Computed values

Within DFT-PBE, AlBN2 (Cm) is found to have a calculated energy gap of 2.19 eV.

Experimentally, MoSSe (P3m1) has an optical gap of 1.68 eV (film, 1 layer, photoluminescence). Within HSE06@PBE, monoclinic MoSSe (Cm) is found to have a calculated energy gap of 1.31 eV.